DFT results

- 3R-tantalum disulfide: rev-vdW-DF2 V/N 19.3 A^3/atom [experiment: TaS2 (Fmm2): volume = 35.06 Å³/atom (diffraction)]
- trigonal Co$_{2}$AlSn$_{2}$ [P$\bar{3}$m1], biaxial ε$_{∥}$ = -1%, (10$\bar{1}$0) plane: PET-OMAD-S (machine-learned potential) V/N 15.5 A^3/atom
- orthorhombic SrNiPb$_{2}$ [Cmcm], pressure: 1.5 GPa: vdW-DF-cx V/N 25.4 A^3/atom
- tetragonal LiAgCrO$_{4}$ [I$\bar{4}$], uniaxially strained by +3.6% along [001]: DFT-HSE06 V/N 15.0 A^3/atom